Bi₂Se₂Te (Cm) by r²SCAN+D3(BJ) => atomic volume 30.9 Å3/atom [experiment: Bi2Se2Te (R-3m): volume = 29.43 Å³/atom (diffraction)]
AuAg4 (I4/m) by PET-OMat-S (machine-learned potential) => elastic modulus C44 34.01 GPa, VRH Poisson's ratio 0.391, longitudinal wave speed cL in a polycrystal 3.282 km/s, aggregate shear-wave velocity VS 1.389 km/s, Debye temperature from elastic constants 179.0 K
Al4PAs3 (R3m) by MS-PBEl => atomic volume 22.7 Å3/atom
Zn4S3Te (R3m) by Stillinger-Weber (force field) => atomic volume 22.2 Å3/atom